DFT results

1. InAl2P2As (Cm): MS-B86bl formation energy from the elements -0.49 eV per atom
2. SrAuSn2Si (I4mm): HSE12s D(E) averaged from about 0.2 eV below to about 0.2 eV above EF 0.221 states/eV per atom
3. Ru7Al (Fmm2): GGA-PBEsol D(E) averaged from about 0.2 eV below to about 0.2 eV above EF 0.930 states/eV per atom
4. W3Ga (Pm-3n): rSCAN D(E) averaged from about 0.2 eV below to about 0.2 eV above EF 0.360 states/eV per atom
5. Ca2SrI6 (P-62m): r²SCAN (remark: doubtful) hole effective mass (harmonic mean over directions) 2.231 m₀
6. LaNiO3 (Imma), sheared by +0.75% between the [010] and [001] axes: PET-MAD-S 1.6 (machine-learned potential) (remark: without LO-TO splitting) highest phonon wavenumber at q = 0 (without LO–TO splitting) 597 cm^-1
7. NiAgIn4 (P4/mmm), under an applied pressure of 1.5 GPa: r²SCAN (remark: without LO-TO splitting) highest phonon wavenumber at q = 0 (without LO–TO splitting) 195 cm^-1
8. CdLaSn (P63/mmc): HSE elastic constant C33 62.62 GPa, elastic constant C44 48.59 GPa, VRH Poisson's ratio 0.244, speed of sound (longitudinal, polycrystalline) 3.788 km/s, polycrystalline shear wave velocity 2.203 km/s, elastic Debye temperature θD 240.4 K
9. sodium lutetium sulfide (R-3m), biaxial ε∥ = -3%, (0001) plane: AM05 strain energy per atom 16.18 meV atom⁻¹, half-trace of the in-plane stress tensor (compression negative) -4.134 GPa
10. WCoCu (Imm2), cell parameters taken from WCoPt: HISS D(E) averaged from about 0.2 eV below to about 0.2 eV above EF 0.449 states/eV per atom, avg. Fermi velocity vF 4.995 10⁵ m/s
11. LaAgAs (P-6m2): GGA-PBEsol bulk modulus 84 GPa
12. VIr (I41/amd): HISS D(E) averaged from about 0.2 eV below to about 0.2 eV above EF 0.461 states/eV per atom, avg. Fermi velocity vF 4.657 10⁵ m/s
13. mercury monoxide (I4/m): GGA-PBEsol lowest zone-center optical phonon frequency (negative if imaginary) 44.83 cm^-1, average lattice thermal conductivity at room temperature 2.246 W m⁻¹ K⁻¹, 300 K lattice thermal conductivity (LTC) transverse to the c axis 2.789 W m⁻¹ K⁻¹, lattice contribution to the c-axis thermal conductivity at room temperature 1.161 W m⁻¹ K⁻¹, directionally averaged lattice thermal conductivity at room temperature without isotope scattering 2.250 W m⁻¹ K⁻¹
14. Ga4BSb5 (R3m): r²SCAN lowest zone-center optical phonon frequency (negative if imaginary) 36.58 cm^-1
15. La3Cd2 (I4/mmm): r²SCAN D(E) averaged from about 0.2 eV below to about 0.2 eV above EF 1.268 states/eV per atom
16. ZrGeO4 (I41/a), +0.75% biaxial strain in the (001) plane: r²SCAN atomic volume 10.6 A^3/atom; vs observed: unstrained ZrGeO4 (I41/a): volume = 10.41 Å³/atom (diffraction)